Computed values

InAlPAs (R3m)
functional: r2SCAN meta-GGA
volume: 24.2 Å³/atom

Ti10CdIn (C2/m), -2% uniaxial strain along [100]
functional: optPBE-vdW
volume: 17.8 Å³/atom

monoclinic In4N3As (Pm, No. 6)
functional: GFN1-xTB (tight binding)
volume: 19.3 Å³/atom

Y3AgZn2 (P-3m1)
functional: HSE12s
volume: 23.8 Å³/atom

trigonal K3ClBr2 (P-3m1, No. 164)
functional: MACE-MPA-0 (machine-learned potential)
volume: 35.9 Å³/atom

RbYS2 (P63/mmc), +1.5% biaxial strain in the (10-10) plane
functional: DFT (PBEsol)
volume: 26.9 Å³/atom
lab value: unstrained RbYS2 (R-3m): volume 26.95 Å³/atom (302 K, diffraction)

hexagonal Ti-Zn compound Ti3Zn (P63/mmc, No. 194)
functional: HSE06 hybrid DFT
volume: 16.2 Å³/atom

tetragonal Ni-Cu compound NiCu2 (I4/mmm, No. 139), ε_[110] = -2.4%, uniaxial
functional: optPBE-vdW
volume: 11.6 Å³/atom

In4B2P3As3 (P3m1), at 4 GPa
functional: r2SCAN meta-GGA
volume: 21.1 Å³/atom

YAsO3 (R3m)
functional: MACE-MPA-0 (machine-learned potential)
volume: 18.0 Å³/atom

tetragonal W-Mo-Sn compound WMoSn (I4/mmm, No. 139), biaxially strained by +0.5% in the (001) plane
functional: CHGNet 0.3.0 (machine-learned potential)
volume: 19.8 Å³/atom

monoclinic NbPt2S3Se3 (Cm, No. 8)
functional: r²SCAN+D3(BJ)
volume: 20.8 Å³/atom

trigonal calcium yttrium sulfide (Ca2YS3) (P-3m1, No. 164)
functional: DFT-LDA
volume: 20.8 Å³/atom

CsKCd2Cl4Br2 (I4/mmm)
functional: HSE06 hybrid DFT
volume: 30.7 Å³/atom

Ga5AlN4P2 (P3m1)
functional: PET-MAD-S 1.6 (machine-learned potential)
volume: 13.8 Å³/atom

trigonal In4PAsSb2 (P3m1, No. 156)
functional: PET-OMat-S (machine-learned potential)
volume: 32.3 Å³/atom